First-principles data

According to DFT (PBEsol), trigonal Ta3V6WGe2 (P3m1) has an enthalpy of formation of -0.3 eV atom⁻¹.
At the HSE06+D3 level, BTe (P63/mmc) shows an enthalpy of formation of 0.2 eV atom⁻¹.
According to DFT (r2SCAN), In2O3 (P21/c) (no spin) has an enthalpy of formation of -1.8 eV atom⁻¹. Experimentally, In2O3 (Ia-3) has a formation enthalpy of -925.8 kJ/mol, or -1.919 eV/atom (298 K, Kubaschewski thermochemical tables).
At the DFT (r2SCAN) level, W3Al (Fm-3m) shows an enthalpy of formation of 0.1 eV atom⁻¹.
According to r2SCAN+U+rVV10, rhombohedral Cr3VO6 (R-3) has an enthalpy of formation of -2.4 eV atom⁻¹.
According to r2SCAN+rVV10, cubic ordered Ba2AuAs0.25P0.75 (Pm-3m) has an enthalpy of formation of -1.1 eV atom⁻¹.
At the DFT (r2SCAN) level, pyrochlore gadolinium zirconate shows an enthalpy of formation of -3.7 eV atom⁻¹.
At the DFT (r2SCAN) level, Ca2Zr7O16 (P-1) shows an enthalpy of formation of -3.7 eV atom⁻¹.